SnB2TiS6 (space group R-3) | DFT (PBEsol) (remark: doubtful: the gap is so narrow that the bands may be inverted) | directionally averaged hole effective mass (harmonic mean): 0.373 m_e
L12 VRh3 | DFT (LDA) | atomic volume: 13.0 Å3/atom [experiment: volume 13.66 Å³/atom (diffraction)]
Cu2CdGeSeSTe2 (space group No. 8) | hybrid DFT (HSE06) | calculated energy gap: 0.74 eV
Ca3Al2Te6 (space group No. 146), -3% biaxial strain in the (0001) plane | PBEsol+D3 | calculated direct band gap: 1.388 eV
TiSiO4 (titanium orthosilicate) (space group No. 65) | DFT (r2SCAN) | lattice parameter a: 6.221 Å | lattice parameter b: 6.290 Å | unit-cell edge length c: 2.788 Å | ρ: 4.261 g/cm^3 | average nearest-neighbor distance: 1.821 Å | average bond length from Ti to its 6 closest atoms: 1.941 Å
powellite (calcium molybdate), +3% uniaxial strain along [110], other dimensions held | GLLB-SC | calculated direct band gap: 5.779 eV [experiment: unstrained CaMoO4 (tetragonal scheelite, I41/a): band gap 4.5 eV (single crystal, optical absorption)]
Ba3ZnO (space group No. 221) | hybrid DFT (HSE06) | density of states N(E) averaged over approximately EF ± 0.2 eV: 0.797 states/eV per atom
NbRuAl (space group No. 63), on the lattice of ZrRuAl | hybrid DFT (HSE06) | calculated energy gap: 0.00 eV
VFeSb (space group No. 194), -1.5% uniaxial strain along [1-100] | hybrid DFT (HSE06) (remark: doubtful) | spin polarisation of the electronic states near the Fermi level: -38.64 % | maximum site-projected spin moment: 2.405 Bohr magnetons
NaLi2ScP2 (space group P-3m1) | PBEsol+SOC | atomic volume: 16.4 Å3/atom
Ti3S2Se3Te (space group No. 156), +3.6% shear strain between [11-20] and [1-100] | r2SCAN+rVV10 | lowest zone-center optical phonon frequency (negative if imaginary): 23.04 cm-1
Pt4Ge4TeS3 (space group R3) | PET-MAD-S 1.6 (machine-learned potential) | Hill-averaged shear modulus GH: 73.09 GPa | VRH Young's modulus: 185.7 GPa | ω_max(Γ) of the simulation cell: 317.0 cm-1 | enthalpy of mixing ΔH_mix from the P213 end members PtGeTe and PtGeS: 43.51 meV per atom | isotropic Poisson ratio (VRH): 0.270 | longitudinal sound speed in the polycrystalline material: 4.857 km s⁻¹
Zr2N (space group No. 136) | DFT (r2SCAN) | atomic volume: 16.1 Å3/atom
C54-titanium disilicide, -1% biaxial strain in the (010) plane | DFT (r2SCAN) | density of states N(E) averaged over approximately EF ± 0.2 eV: 0.337 states/eV per atom | Drude plasma energy ħω_p averaged over directions: 5.348 eV | directionally averaged resistivity–mean free path product: 12.15 10⁻¹⁶ Ω m² | strain energy: 4.030 meV per atom | average in-plane stress (σxx + σyy)/2 (tensile > 0): -4.864 GPa [experiment: unstrained TiSi2 (Fddd): plasma energy 4.2 eV (optical)]
BaHgBiH (space group No. 129) | mBEEF | atomic volume: 26.6 Å3/atom
YScAg4 (space group No. 12) | SG4 | heat of formation: -0.31 eV per atom